[r2SCAN] orthorhombic ordered Mg0.25Cd0.75S (Pmm2): density = 4.121 g/cm³, mean distance to the nearest neighbour = 2.497 Å, lattice constant a = 4.121 Å, lattice constant b = 8.237 Å, lattice constant c = 5.814 Å, mean distance from the S site to its 4 nearest neighbours = 2.522 Å
[PBEsol] tetragonal Sc1 Sr2 (I4/mmm): density = 3.099 g/cm³, mean distance to the nearest neighbour = 3.570 Å, lattice constant a = 4.069 Å, lattice constant c = 14.26 Å, mean distance from the Sc site to its 12 nearest neighbours = 3.737 Å
[PBEsol] monoclinic Bi1 In1 O2 (C2/m): density = 8.852 g/cm³, mean distance to the nearest neighbour = 2.249 Å, lattice constant a = 5.810 Å, lattice constant b = 3.332 Å, lattice constant c = 7.164 Å, β of the conventional cell = 105.7 °
[r2SCAN] Ru2AlCu (R-3m): density = 9.126 g/cm³, mean distance to the nearest neighbour = 2.588 Å, lattice constant a = 2.724 Å, lattice constant c = 24.86 Å, mean distance from the Al site to its 12 nearest neighbours = 2.649 Å
[r2SCAN] orthorhombic Pt1 Ru1 Y2 Zn1 (Imm2): density = 8.893 g/cm³, mean distance to the nearest neighbour = 2.710 Å, lattice constant a = 4.128 Å, lattice constant b = 8.312 Å, lattice constant c = 5.871 Å, mean distance from the Pt site to its 10 nearest neighbours = 2.900 Å
[r2SCAN] trigonal Cu1 La1 Mg1 P2 (P3m1): density = 4.649 g/cm³, mean distance to the nearest neighbour = 2.580 Å, lattice constant a = 4.147 Å, lattice constant c = 6.924 Å, mean distance from the La site to its 12 nearest neighbours = 3.257 Å
[r2SCAN] cubic F6 Hf1 Mg1 (Fm-3m): density = 4.184 g/cm³, mean distance to the nearest neighbour = 1.980 Å, lattice constant a = 7.952 Å, mean distance from the Mg site to its 6 nearest neighbours = 1.977 Å; vs measured: a = 7.916 Å (single crystal, 301 K, single-crystal X-ray diffraction)
[r2SCAN] TaAsO5 (P4/nmm): density = 6.244 g/cm³, lattice constant a = 6.713 Å, lattice constant c = 3.965 Å
[r2SCAN] tetragonal Cl1 K2 Li1 O1 (P4/mmm): density = 2.143 g/cm³, mean distance to the nearest neighbour = 2.458 Å, lattice constant a = 5.372 Å, lattice constant c = 3.667 Å, mean distance from the K site to its 2 nearest neighbours = 2.686 Å
[PBEsol] TaSb2N3 (P4/mmm): density = 9.037 g/cm³, mean distance to the nearest neighbour = 2.154 Å, lattice constant a = 4.308 Å, lattice constant c = 4.620 Å, mean distance from the Sb site to its 4 nearest neighbours = 2.232 Å
[r2SCAN] orthorhombic Au2 Cd1 S4 Si1 (Pmn21): density = 6.072 g/cm³, mean distance to the nearest neighbour = 2.240 Å, lattice constant a = 7.776 Å, lattice constant b = 7.129 Å, lattice constant c = 6.538 Å, mean distance from the Cd site to its 4 nearest neighbours = 2.636 Å
[PBEsol] monoclinic Cd2 Zn1 (C2/m): density = 8.406 g/cm³, mean distance to the nearest neighbour = 2.729 Å, lattice constant a = 4.364 Å, lattice constant b = 4.089 Å, lattice constant c = 6.491 Å, β of the conventional cell = 98.14 °
[HSE06] orthorhombic H1 Na1 S1 (Cmcm): density = 1.809 g/cm³, mean distance to the nearest neighbour = 1.851 Å, lattice constant a = 4.217 Å, lattice constant b = 6.502 Å, lattice constant c = 7.506 Å, mean distance from the Na site to its 12 nearest neighbours = 3.002 Å; vs measured: H1 Na1 S1 (R-3m): density 1.79 g/cm³ (298 K)
[r2SCAN] hexagonal Cu2 Ga1 Ge1 La2 (P-6m2): density = 6.763 g/cm³, mean distance to the nearest neighbour = 2.726 Å, lattice constant a = 4.285 Å, lattice constant c = 8.450 Å, mean distance from the Ga site to its 3 nearest neighbours = 2.474 Å
[r2SCAN] hexagonal Ba1 S1 (P63/mmc): density = 4.316 g/cm³, mean distance to the nearest neighbour = 3.198 Å, lattice constant a = 4.402 Å, lattice constant c = 7.767 Å, mean distance from the S site to its 6 nearest neighbours = 3.198 Å; vs measured: Ba1 S1 (Fm-3m): density 4.25 g/cm³
[HSE06] monoclinic In1 Na1 S1 Te1 (Cc): density = 3.847 g/cm³, mean distance to the nearest neighbour = 2.627 Å, lattice constant a = 9.600 Å, lattice constant b = 9.646 Å, lattice constant c = 7.104 Å, β of the conventional cell = 128.7 °
[r2SCAN] monoclinic Au1 O2 Rb1 Se1 (C2/c): density = 5.696 g/cm³, mean distance to the nearest neighbour = 2.050 Å, lattice constant a = 5.814 Å, lattice constant c = 6.490 Å, β of the conventional cell = 99.03 °
[r2SCAN] rhombohedral F3 Li3 O3 W1 (R3): density = 5.025 g/cm³, mean distance to the nearest neighbour = 1.905 Å, lattice constant a = 5.052 Å, lattice constant c = 13.89 Å, mean distance from Li to its 6 nearest neighbours = 2.083 Å
[r2SCAN] orthorhombic C1 Se2 (C2221): density = 4.483 g/cm³, mean distance to the nearest neighbour = 1.994 Å, lattice constant a = 5.156 Å, lattice constant b = 9.979 Å, lattice constant c = 9.789 Å, mean distance from the C site to its 4 nearest neighbours = 2.012 Å
[r2SCAN] monoclinic Al4 Nb1 Ti3 (C2): density = 4.376 g/cm³, mean distance to the nearest neighbour = 2.708 Å, lattice constant a = 9.445 Å, lattice constant b = 5.065 Å, lattice constant c = 5.680 Å, β of the conventional cell = 105.8 °
[r2SCAN] cubic TiAl3, uniaxially strained by +1% along [110]: density = 3.436 g/cm³, mean distance to the nearest neighbour = 2.793 Å, shortest distance from Ti to its first shell of neighbours = 2.793 Å, longest distance from Ti to its first shell of neighbours = 2.825 Å, mean transverse strain = -0.206 %; vs measured: unstrained TiAl3 (I4/mmm): density 3.4 g/cm³
[HSE06] monoclinic As4 Cd1 Hg1 Sr4 (Cm): density = 5.514 g/cm³, mean distance to the nearest neighbour = 2.886 Å, lattice constant a = 16.96 Å, lattice constant b = 4.462 Å, lattice constant c = 7.664 Å, β of the conventional cell = 90.09 °
[r²SCAN+D3(BJ)] trigonal As5 P6 Sb1 (P31m): density = 3.990 g/cm³, mean distance to the nearest neighbour = 2.387 Å, lattice constant a = 6.032 Å, lattice constant c = 9.010 Å, mean distance from As to its 3 nearest neighbours = 2.373 Å, mean distance from Sb to its 3 nearest neighbours = 2.554 Å
[r²SCAN+D3(BJ)] trigonal Ga3 Ge3 S1 Sb3 Se2 (P31m): density = 5.074 g/cm³, mean distance to the nearest neighbour = 2.473 Å, lattice constant a = 6.806 Å, lattice constant c = 8.014 Å, mean distance from Se to its 3 nearest neighbours = 2.519 Å, mean distance from S to its 3 nearest neighbours = 2.397 Å
[HSE06] orthorhombic Al2 La2 O2 S1 Se3 (Pmc21): density = 5.397 g/cm³, mean distance to the nearest neighbour = 2.168 Å, lattice constant a = 5.551 Å, lattice constant b = 5.940 Å, lattice constant c = 11.81 Å, mean distance from the Al site to its 2 nearest neighbours = 1.784 Å
[r2SCAN] inverse Heusler Mn2FeGa (F-43m), -2% equibiaxial strain in (001): density = 7.873 g/cm³, mean distance to the nearest neighbour = 2.528 Å, shortest distance from Mn to its first shell of neighbours = 2.528 Å, longest distance from Mn to its first shell of neighbours = 2.528 Å, strain normal to the (001) plane = 3.612 %
[HSE06] Na2HgSiS3Te (Cm): density = 4.024 g/cm³, mean distance to the nearest neighbour = 2.391 Å, lattice constant a = 8.083 Å, lattice constant b = 7.890 Å, lattice constant c = 7.035 Å, β of the conventional cell = 113.5 °
[r2SCAN] CsAgOsO4 (I-4): density = 5.138 g/cm³, mean distance to the nearest neighbour = 2.050 Å, lattice constant a = 6.379 Å, lattice constant c = 7.863 Å, mean distance from the Ag site to its 4 nearest neighbours = 2.312 Å
[r2SCAN] trigonal Fe2 O6 Sr1 (P-31m) (remark: not the ground state): density = 4.422 g/cm³, mean distance to the nearest neighbour = 1.909 Å, lattice constant a = 4.862 Å, lattice constant c = 5.417 Å, mean distance from Fe to its 6 nearest neighbours = 1.835 Å
[r2SCAN] cubic Cl6 Cs2 Ir1 Na1 (Fm-3m): density = 4.199 g/cm³, mean distance to the nearest neighbour = 2.668 Å, lattice constant a = 10.31 Å, mean distance from Cs to its 12 nearest neighbours = 3.653 Å
[r2SCAN] tetragonal Al3 Ir2 (I4/mmm): density = 11.13 g/cm³, mean distance to the nearest neighbour = 2.580 Å, lattice constant a = 3.159 Å, lattice constant c = 13.92 Å, mean distance from the Ir site to its 14 nearest neighbours = 2.808 Å
[HSE06] monoclinic As2 Ge1 Mg1 O8 (C2/m): density = 4.537 g/cm³, mean distance to the nearest neighbour = 1.713 Å, lattice constant a = 7.968 Å, lattice constant b = 5.353 Å, lattice constant c = 6.434 Å, β of the conventional cell = 91.65 °